First-principles data

BaNiP2V in I-4m2 by mTASK -> net magnetic moment μ 0.24 μ_B/atom
cubic AsB in F-43m, +1.6% strain along the [110] axis, no transverse cell relaxation by mBEEF -> energy difference ΔE with respect to the unstrained lattice 3.539 meV per atom, applied uniaxial stress (σ > 0 for tension) 5.272 GPa
F5PdRb2 in P4/mmm, (100) plane strained biaxially by +1.2% by r2SCAN -> lowest Γ-point phonon frequency excluding acoustic modes (imaginary reported as negative) 51.76 cm^-1
ordered CuTi2Sb0.5P2.5 in Fmm2 by HSE06 -> enthalpy of formation -0.59 eV/atom
ordered GeS0.5Se1.5 in Cm, (001) plane strained biaxially by -2.4% by r2SCAN+D3(BJ) -> longest Ge–neighbour distance in the first coordination sphere 2.357 Å, lattice strain perpendicular to the (001) planes 0.935 %
SrCaBr4 in Cmmm by LDA -> computed direct gap Eg,dir 4.231 eV
CGe5 in P3m1 by WC -> average volume per atom 19.3 Å³ per atom
BaO3Ti in Amm2 by RS-DDH -> computed energy gap 4.00 eV; vs lab value: BaO3Ti (P4mm): band gap = 3.15 eV
F6PtRb in R-3m by PBEsol -> lowest Γ-point phonon frequency excluding acoustic modes (imaginary reported as negative) -27.96 cm^-1
Cu2SnGeP4 in I-4 by r2SCAN -> average volume per atom 19.8 Å³ per atom
ZrPbTe in P4/nmm by MS0 -> computed energy gap 0.00 eV
AgBa2 in I4/mcm by PBEsol (remark: without LO-TO splitting) -> highest-frequency Γ mode without LO–TO splitting 82 cm^-1
Cu4MgPt in F-43m by PET-OMAD-S (machine-learned potential) -> enthalpy of formation -0.21 eV/atom
Ag2Lu3O4Y in Amm2 by r2SCAN-L -> DOS near EF (about ±0.4 eV) 0.181 states/eV per atom
WMo2 in P4/nmm by r2SCAN -> room-temperature resistivity 6.0 μΩ cm
Be2MgS3 in Cc by PET-OMAD-S (machine-learned potential) -> Voigt–Reuss–Hill shear modulus 39.36 GPa, VRH Young's modulus 101.0 GPa, νH 0.283, polycrystalline longitudinal elastic wave velocity vl 7.510 km/s, polycrystalline transverse sound velocity 4.128 km/s, elastic-constant Debye temperature TD 537.1 K
Ge2Mg3PtZn3 in P-62m by LDA (VWN) -> DOS near EF (about ±0.2 eV) 0.290 states/eV per atom
WNi2 in Immm, -1% biaxial strain in the (001) plane by r2SCAN -> lowest Γ-point phonon frequency excluding acoustic modes (imaginary reported as negative) 146.7 cm^-1
AgAsCuO4 in I-4, +3% [100]/[001] shear strain by r2SCAN -> highest spin magnetic moment among all atomic sites 0.660 Bohr magnetons, energy difference ΔE with respect to the unstrained lattice 0.829 meV per atom, shear stress τ 0.656 GPa
AlBiO3 in C2/m, (001) plane strained biaxially by +1% by HSE06 -> computed energy gap 3.77 eV
Br2Zn in P-3m1 by r2SCAN+D3(BJ) -> average volume per atom 25.0 Å³ per atom; vs lab value: Br2Zn (I41/acd): volume = 29.42 Å³/atom (diffraction)
CoNiAl2 in Pmc21 by HSE06 (remark: doubtful: it relaxed to a cell whose proportions differ from the given one's by over 8%) -> enthalpy of formation -0.36 eV/atom
hexagonal Si2Y, [0001] axis strained uniaxially by -0.8% by r2SCAN -> average volume per atom 19.0 Å³ per atom; vs lab value: unstrained Si2Y (P6/mmm): volume = 17.71 Å³/atom (diffraction)
As2B3InSb2 in R3m by r2SCAN -> lowest Γ-point phonon frequency excluding acoustic modes (imaginary reported as negative) 45.75 cm^-1